Computed values

When Ni2Sn3 in P-3m1, no. 164 is calculated with PET-OMat-S (machine-learned potential), the shear modulus (Hill average) is 10.07 GPa, the Young's modulus (Hill average) is 28.99 GPa, the elastic constant C11 is 121.5 GPa, the elastic constant C12 is 72.32 GPa, the elastic constant C13 is 69.91 GPa and the elastic constant C33 is 77.54 GPa.
We ran rMS-RPBEl on Sc4SbAsS2 in R-3m, no. 166 (2:2 superlattice) (remark: doubtful: it includes the strain energy of another functional's geometry) and found that its formation energy is -1.49 eV/atom.
When Sr2FeCuO4 in Amm2 (1 + 1 superlattice) is calculated with HSE06 hybrid DFT, the density of states within about 0.4 eV of the Fermi level is 0.098 states/eV per atom, the spin polarisation near the Fermi level is 10.78 % and the largest spin moment on one atom is 3.425 μB.
When Fe2PtPdSiGe in P4mm, no. 99 (1:1 superlattice) is calculated with PET-OMat-S (machine-learned potential), the elastic constant C44 is 21.66 GPa, the highest zone-centre vibration of the computed cell is 388.2 cm⁻¹, the Poisson's ratio (Hill average) is 0.403, the longitudinal speed of sound in a polycrystal is 4.539 km/s, the transverse speed of sound in a polycrystal is 1.828 km/s and the elastic Debye temperature is 257.4 K.
When K2CeI5Br in Cm is calculated with DFT (PBEsol), the formation energy is -1.54 eV/atom.
When BaPtSnGe2 in I4mm is calculated with r2SCAN meta-GGA, the lattice constant a is 4.732 Å, the lattice constant c is 10.50 Å, the density is 8.426 g/cm³, the mean distance to the nearest neighbour is 2.772 Å and the mean distance from Sn to its 5 nearest neighbours is 2.822 Å.
When Sc2C3N6 in C2/m, no. 12 is calculated with r2SCAN meta-GGA, the mean electron effective mass is 0.85 m_e.
We ran SevenNet-l3i5 (machine-learned potential) on CuAgAlFeS4 in I-4, no. 82 (1:1 superlattice) (remark: not the ground state) and found that its volume is 20.1 Å³/atom.
When WFePt2 in P4/mmm, no. 123 is calculated with LDA+SOC, the net magnetic moment is 0.79 μB/atom.
When VFeNi2 in P4/mmm, no. 123 is calculated with DFT (PBEsol) (remark: doubtful), the density is 8.628 g/cm³, the mean distance to the nearest neighbour is 2.432 Å, the lattice constant a is 3.439 Å, the lattice constant c is 3.649 Å and the mean distance from Ni to its 12 nearest neighbours is 2.482 Å.
When ordered Ta0.5Nb0.5Cr2 in F-43m, no. 216 is calculated with DFT (PBEsol), the volume is 13.4 Å³/atom.
We ran HLE17 on Fe6ScAlN in P4mm, no. 99 (1:1 superlattice) and found that its density of states within about 0.4 eV of the Fermi level is 0.713 states/eV per atom, its spin polarisation near the Fermi level is -65.65 % and its largest spin moment on one atom is 2.537 μB.
We ran MACE-MPA-0 (machine-learned potential) on MnCo in Cmcm, no. 63 and found that its formation energy is 0.02 eV/atom.
When Hg4SrBiAs in R3m, no. 160 (1:1 superlattice) is calculated with PET-OMAD-S (machine-learned potential), the highest zone-centre vibration of the computed cell is 119.8 cm⁻¹.
When PdPt2NiSiGe in P3m1, no. 156 (4:4 superlattice) is calculated with DFT (PBEsol), the formation energy is -0.51 eV/atom.
We ran PBEsol+SOC on Ti6WIr5 in Cmmm, no. 65 (remark: doubtful: it includes the strain energy of another functional's geometry) and found that its formation energy is -0.74 eV/atom.
When LaPtGe2 in Cmcm, no. 63 is calculated with DFT (PBEsol), the formation energy is -0.98 eV/atom.
When Zr2TaVN2 in P4mm, no. 99 is calculated with PET-OMat-S (machine-learned potential), the elastic constant C44 is 106.6 GPa, the highest zone-centre vibration of the computed cell is 533.5 cm⁻¹, the Poisson's ratio (Hill average) is 0.274, the longitudinal speed of sound in a polycrystal is 6.247 km/s, the transverse speed of sound in a polycrystal is 3.487 km/s and the elastic Debye temperature is 483.2 K.
As measured, KTaO3 (Pm-3m) has a band gap of 3.5 eV (powder, diffuse reflectance). We ran SCAN0 on cubic perovskite KTaO3 and found that its computed band gap is 4.52 eV.
We ran HSE06 hybrid DFT on Hf2IrPdSi2 in P21/c, no. 14 (2:2 superlattice) and found that its volume is 15.8 Å³/atom.
When ordered Mg0.75Zn0.25Se0.25S0.25Te0.5 in Pm, no. 6 (2:2 superlattice) is calculated with DFT-LDA, the computed band gap is 1.45 eV.
We ran AM05 on V3Mo3RhGa in R3, no. 146 (1:1 superlattice) (remark: doubtful: it includes the strain energy of another functional's geometry) and found that its formation energy is -0.20 eV/atom.
We ran DFT-LDA on Y2PdAl in Amm2, no. 38 and found that its computed band gap is 0.00 eV.
We ran DFT (PBEsol) on LaZr2Pd2 in I4/mmm, no. 139 and found that its computed band gap is 0.00 eV.